Calculated properties

At the GFN1-xTB (tight binding) level, rhombohedral bismuth triselenide shows a compression modulus of 44 GPa. In the lab, it shows a bulk modulus of 32.9 GPa (powder, equation-of-state fit). At the DFT (LDA) level, sodium metaniobate (space group Amm2, #38) shows an orientationally averaged electronic relative permittivity ε_r,∞ of 5.348. According to PBE+D3(BJ), α-beryllium dibromide has a direction-averaged hole mass m_h (harmonic mean) of 2.541 m_e. At the DFT-PBEsol level, Sr2HfRuO6 (space group I4/m) (+2.4% uniaxial strain along [100], other dimensions held) shows an average nearest-neighbor distance of 2.123 angstrom, a shortest center-to-vertex distance in the Hf coordination polyhedron of 2.044 angstrom and a first-shell Hf bond distance (max.) of 2.064 angstrom.